Simulation summary

formula & symmetry & system & theory & remark & result & measured \\
\hline
ZnMoO4 & P2/c & In substituting for Zn, 1 in 4 & r2SCAN+rVV10 & - & calculated maximum gap around the Fermi energy 2.571 eV; calculated electronic gap between occupied and empty levels 0.000 eV & undoped ZnMoO4 (wolframite, P2/c): band gap = 3.22 eV \\
In2Ga2S3Te & Pm & - & LDA & doubtful: it relaxed to a cell whose proportions differ from the given one's by over 8% & calculated maximum gap around the Fermi energy 0.492 eV; calculated electronic gap between occupied and empty levels 0.492 eV & - \\
CaMgVO4F & C2/c & - & GW (G₀W₀@r2SCAN) & - & calculated maximum gap around the Fermi energy 6.915 eV; calculated electronic gap between occupied and empty levels 6.915 eV & - \\
monoclinic MgCd$_{2}$S$_{3}$ & Cm, no. 8 & - & HSE06 & - & calculated maximum gap around the Fermi energy 2.758 eV; calculated electronic gap between occupied and empty levels 2.758 eV & - \\
orthorhombic AgC$_{6}$F$_{5}$ ((pentafluorophenyl)silver(I)) & Cmcm, no. 63 & boron incorporated on the carbon sublattice (site 1 of 4), x_B = 8.33% & HSE06+D3 & - & calculated maximum gap around the Fermi energy 2.068 eV; calculated electronic gap between occupied and empty levels 1.144 eV; largest atomic spin magnetic moment 0.196 μB & - \\
rhombohedral Rb$_{2}$ScInCl$_{6}$ & R$\bar{3}$, no. 148 & neutral hydrogen interstitial, 30 atoms/cell & HSE06 & - & calculated maximum gap around the Fermi energy 1.846 eV; calculated electronic gap between occupied and empty levels 1.846 eV; total magnetization of the cell 1 μB & - \\
cinnabar-type mercury(II) telluride & - & calcium incorporated on the mercury sublattice, x_Ca = 8.33% & MS2 & - & calculated maximum gap around the Fermi energy 0.756 eV; calculated electronic gap between occupied and empty levels 0.756 eV & undoped HgTe (phase not stated): band gap = 0.0 eV (zero-gap material) \\
MgO & Fm-3m & - & LAK & - & calculated maximum gap around the Fermi energy 5.973 eV; calculated electronic gap between occupied and empty levels 5.973 eV & band gap = 7.8 eV \\
Fe-langasite Ba$_{3}$Fe$_{3}$Si$_{2}$NbO$_{14}$ & - & gallium incorporated on the silicon sublattice, 1/4 substitution & HSE06 & not the ground state & calculated maximum gap around the Fermi energy 2.797 eV; calculated electronic gap between occupied and empty levels 0.206 eV; total magnetization of the cell 29 μB; largest atomic spin magnetic moment 3.991 μB & - \\
orthorhombic Y$_{2}$Sc$_{3}$In$_{3}$N$_{8}$ & Cmm2, no. 35 & neutral nitrogen vacancy (next to 1 In, 3 Sc and 2 Y), 32 atoms/cell & PBEsol & - & calculated maximum gap around the Fermi energy 0.797 eV; calculated electronic gap between occupied and empty levels 0.000 eV & - \\
Ga3BP4 & P-4m2 & Si substituting for Ga (site 2 of 2), 1 in 12 & HSE06 & - & calculated maximum gap around the Fermi energy 1.409 eV; calculated electronic gap between occupied and empty levels 0.000 eV & - \\
HfMo2O8 & - & sheet & TASK & - & calculated maximum gap around the Fermi energy 4.362 eV; calculated electronic gap between occupied and empty levels 4.362 eV & - \\